DFT results

When LiF (Fm-3m) is measured, the formation enthalpy is -616.9 kJ/mol (298 K, NIST-JANAF thermochemical tables). At the LDA level, B1 LiF shows a formation energy per atom of -3.18 eV atom⁻¹.